crystal & space group & case & functional & result & experiment \\
\hline
BaCo2F6 & P-31m & +0.8% uniaxial strain along [11-20] & AM05+U & calculated band-gap energy 3.48 eV & - \\
CaAg$_2$O$_4$ & No. 88 & - & N12 & formation enthalpy -0.89 eV atom⁻¹ & - \\
orthorhombic BaCaGa4O8 & Imm2, No. 44 & - & DFT-r2SCAN & unit-cell parameter a 8.235 Å; cell length b 9.186 Å; c lattice constant 5.159 Å; density 4.972 g/cm³; average nearest-neighbor distance 1.945 Å; minimum first-shell coordination distance d$_{min}$ of Ba 2.754 Å & a = 8.254, b = 9.208, c = 5.161 Å (293 K, diffraction, on the paper's own axes) \\
Ti6PtSn2 & P-62m & - & r2SCAN+SOC & formation enthalpy -0.49 eV atom⁻¹ & - \\
Sc$_4$S$_4$TeSe & No. 44 & - & HISS & calculated band-gap energy 2.82 eV & - \\
Nb$_2$FePb$_3$O$_9$ & No. 164 & - & DFT-r2SCAN & min. optical phonon freq. at Γ (imag. as negative) -82.51 cm⁻¹ & - \\
CuRuBa$_2$N & No. 123 & - & DFT-r2SCAN & DOS near E$_F$ (about ±0.2 eV) 0.366 states/eV per atom & - \\
ZnNi$_2$Sc$_3$ & No. 123 & +2.4% biaxial strain in the (100) plane & r2SCAN-L & calculated band-gap energy 0.00 eV & - \\